Computed values

* ruthenium (Ru) (P6_3/mmc): r2SCAN zero point swelling 0.31 % of volume, volume at 300 K 13.65 Å³/atom, density at 300 K 12.30 g/cm³, static bulk modulus 333 GPa, bulk modulus at 0 K 328 GPa, bulk modulus at 300 K 321 GPa; vs experiment: Ru (hcp, P63/mmc): bulk modulus = 320.8 GPa; Ru (hexagonal, P63/mmc): density = 12.1 g/cm³ (293 K)
* Ti2Si (I4/mcm): r2SCAN zero point swelling 0.51 % of volume, volume at 300 K 15.56 Å³/atom, density at 300 K 4.40 g/cm³, static bulk modulus 148 GPa, bulk modulus at 0 K 146 GPa, bulk modulus at 300 K 144 GPa
* Ti3Sc5N8 (R-3m): r2SCAN zero point swelling 0.77 % of volume, volume at 300 K 10.66 Å³/atom, density at 300 K 4.68 g/cm³, static bulk modulus 242 GPa, bulk modulus at 0 K 236 GPa, bulk modulus at 300 K 233 GPa
* full-Heusler AlMnCo2: r2SCAN zero point swelling 0.63 % of volume, volume at 300 K 11.48 Å³/atom, density at 300 K 7.23 g/cm³, static bulk modulus 187 GPa, bulk modulus at 0 K 181 GPa, bulk modulus at 300 K 175 GPa
* Ti5Ge3O (P6_3/mcm): r2SCAN zero point swelling 0.56 % of volume, volume at 300 K 14.26 Å³/atom, density at 300 K 6.12 g/cm³, static bulk modulus 161 GPa, bulk modulus at 0 K 157 GPa, bulk modulus at 300 K 154 GPa
* NiNbB2 (Pnma): r2SCAN zero point swelling 0.72 % of volume, volume at 300 K 9.65 Å³/atom, density at 300 K 7.45 g/cm³, static bulk modulus 284 GPa, bulk modulus at 0 K 277 GPa, bulk modulus at 300 K 274 GPa
* Ga6Fe6Sc (Immm): r2SCAN zero point swelling 0.60 % of volume, volume at 300 K 14.04 Å³/atom, density at 300 K 7.26 g/cm³, static bulk modulus 121 GPa, bulk modulus at 0 K 117 GPa, bulk modulus at 300 K 113 GPa; vs experiment: volume = 13.99 Å³/atom (diffraction)
* titanium monosulfide (TiS) (P-6m2): r2SCAN zero point swelling 0.63 % of volume, volume at 300 K 14.99 Å³/atom, density at 300 K 4.43 g/cm³, static bulk modulus 146 GPa, bulk modulus at 0 K 143 GPa, bulk modulus at 300 K 141 GPa; vs experiment: TiS (R-3m): volume = 14.86 Å³/atom (diffraction); TiS (rhombohedral, high temperature form): density = 4.5 g/cm³
* zirconium disilicide (ZrSi2) (Cmcm): r2SCAN zero point swelling 0.53 % of volume, volume at 300 K 16.92 Å³/atom, density at 300 K 4.82 g/cm³, static bulk modulus 127 GPa, bulk modulus at 0 K 125 GPa, bulk modulus at 300 K 123 GPa; vs experiment: volume = 16.71 Å³/atom (diffraction), density = 4.88 g/cm³ (orthorhombic, theoretical density)
* Ru7W (P-6m2): r2SCAN zero point swelling 0.27 % of volume, volume at 300 K 13.86 Å³/atom, density at 300 K 13.35 g/cm³, static bulk modulus 334 GPa, bulk modulus at 0 K 330 GPa, bulk modulus at 300 K 325 GPa
* Ni2TiAl (Fm-3m): r2SCAN zero point swelling 0.51 % of volume, volume at 300 K 12.64 Å³/atom, density at 300 K 6.31 g/cm³, static bulk modulus 180 GPa, bulk modulus at 0 K 177 GPa, bulk modulus at 300 K 173 GPa; vs experiment: density = 6.38 g/cm³ (DO3)